First-principles data

compound  symmetry  case  theory  atomic volume [Å³/atom]  experiment
cubic Mn2WGa  Fm-3m, no. 225  -  r2SCAN meta-GGA  14.2  -
cubic Mn4Si3  I-43d, no. 220  -  r2SCAN meta-GGA  13.3  -
tetragonal Ti2RuCu2  I4/mmm, no. 139  -  DFT-LDA  13.0  -
triclinic FeBi  P-1, no. 2  -  r2SCAN+rVV10  23.7  -
rhombohedral PdGa2O3  R-3m, no. 166  -  r2SCAN meta-GGA  12.1  -
tetragonal TiGe2N4  I-42d, no. 122  -  r2SCAN meta-GGA  11.8  -
rhombohedral PuCmFe4  R-3m, no. 166  -  r2SCAN meta-GGA  16.5  -
Y4B3  P-31m  -  r2SCAN meta-GGA  20.4  -
trigonal AgGeF3  P3, no. 143  -  r2SCAN+rVV10  14.0  -
hexagonal Zr2Nb5WFe11  P-6m2, no. 187  -  r2SCAN meta-GGA  14.5  -
monoclinic MnCu7Al2Si2  P2/c, no. 13  -  r2SCAN meta-GGA  12.7  -
monoclinic Y11Sb5O28  Pm, no. 6  -  r2SCAN meta-GGA  13.3  -
trigonal FePdPt  P3m1, no. 156  -  r2SCAN meta-GGA  14.3  -
LuIrO4  Cmc21  -  r2SCAN meta-GGA  12.4  -
tetragonal LaCo  I41/amd, no. 141  -  r2SCAN meta-GGA  24.7  -
Ag2HgGeTe4  I-42m  -  r2SCAN+rVV10  31.6  -
Y2InGe2  P4/mbm  -  r2SCAN meta-GGA  22.8  -
tetragonal MgInSe2  I4/mmm, no. 139  spin-paired calculation  r2SCAN+rVV10  22.6  -
Cr3Si-type Nb3Si  -  spin-paired calculation  r2SCAN meta-GGA  16.6  Nb3Si (Pm-3m): volume 18.79 Å³/atom (diffraction)
orthorhombic Ba3SrO3  Pmmn, no. 59  -  r2SCAN meta-GGA  27.3  -
Ca2GaSnN3  P21/c  -  r2SCAN meta-GGA  14.9  -
trigonal Hg2OS  P3, no. 143  -  r2SCAN+rVV10  22.7  -
rhombohedral Zn4As2Se  R3m, no. 160  -  r2SCAN+rVV10  20.7  -
monoclinic LaNi2Au3Sb4  Pm, no. 6  -  r2SCAN+rVV10  21.9  -